First-principles data

TaNbCN in Cm, #8, under 3 GPa by GGA-PBE → mean atomic volume 11 Å3/atom
VN in F$\bar{4}$3m, #216 by LAK → mean atomic volume 11 Å3/atom; vs experiment: VN (Fm-3m): volume 8.79 Å³/atom (diffraction)
ordered Ga$_{0.5}$Al$_{0.5}$N in P3m1, #156 by CHGNet 0.3.0 (machine-learned potential) → mean atomic volume 11 Å3/atom
TaMo$_{3}$S$_{8}$ in Imm2, #44, +3% (010) biaxial strain by rev-vdW-DF2 → mean atomic volume 19 Å3/atom
As$_{2}$S$_{3}$ in P$\bar{1}$, #2, uniaxial strain ε = -2.25% along [100] by PBE+D3(BJ) → mean atomic volume 24 Å3/atom; vs experiment: unstrained As2S3 (P-1): volume 24.42 Å³/atom (diffraction)
PtAu$_{3}$Bi$_{2}$Sn$_{2}$ in P3m1, #156, under 0.5 GPa by SevenNet-l3i5 (machine-learned potential) → mean atomic volume 24 Å3/atom
Cd2Al3GaS8 in C2, +1.5% biaxial strain in the (010) plane by PET-OMAD-S (machine-learned potential) → mean atomic volume 22 Å3/atom
Ba2ZrTiO6 in P4/mmm, +2% uniaxial strain along [110] by MACE-MPA-0 (machine-learned potential) → mean atomic volume 14 Å3/atom
Ti3SiO8 in Cmmm by GFN1-xTB (tight binding) → mean atomic volume 9 Å3/atom
Sc$_{2}$InYN$_{4}$ in Cmmm, #65 by GGA-PBE → mean atomic volume 13 Å3/atom
ordered LiTa$_{0.5}$Nb$_{0.5}$O$_{3}$ in R$\bar{3}$, #148, under 2.5 GPa by PET-OMat-S (machine-learned potential) → mean atomic volume 11 Å3/atom
rhombohedral Sb by PBE+D3(BJ) → mean atomic volume 30 Å3/atom; vs experiment: volume 29.99 Å³/atom (78 K, diffraction)
orthorhombic NiGe by GGA-PBE → mean atomic volume 14 Å3/atom; vs experiment: volume 13.40 Å³/atom (diffraction)
PbCdI4 in #156, under biaxial strain of +2.4% in the (0001) plane by PET-OMAD-S+D3(BJ) (machine-learned potential) → mean atomic volume 36 Å3/atom
cubic perovskite CsMgF$_{3}$ by GGA-PBE → mean atomic volume 15 Å3/atom
AgGa in R$\bar{3}$m, #166 by GGA-PBE → mean atomic volume 18 Å3/atom; vs experiment: AgGa (Pm-3m): volume 15.94 Å³/atom (diffraction)
ordered Ge$_{1.5}$Si$_{1.5}$N$_{4}$ in R3, #146, -4.5% (0001) biaxial strain by MACE-MPA-0+D3(BJ) (machine-learned potential) → mean atomic volume 10 Å3/atom
NaRhPtBi in F$\bar{4}$3m, #216 by GGA-PBEsol → mean atomic volume 18 Å3/atom
Y$_{2}$O$_{3}$ in R$\bar{3}$c, #167 by PET-OMat-S (machine-learned potential) → mean atomic volume 15 Å3/atom; vs experiment: Y2O3 (Ia-3): volume 14.91 Å³/atom (diffraction)
Al3V3N8 in P-6 by DFT-LDA → mean atomic volume 12 Å3/atom
InB2N3 in P3m1, -1.2% uniaxial strain along [0001] by PET-MAD-S 1.6+D3(BJ) (machine-learned potential) → mean atomic volume 9 Å3/atom
ordered Sc$_{0.5}$In$_{0.5}$N in R$\bar{3}$m, #166, uniaxial strain ε = +3% along [0001] by GGA-PBE → mean atomic volume 13 Å3/atom
MgCdZn2Te4 in Pm by PET-OMAD-S+D3(BJ) (machine-learned potential) → mean atomic volume 30 Å3/atom
LiScF$_{4}$ in R$\bar{3}$m, #166 by DFT-LDA → mean atomic volume 10 Å3/atom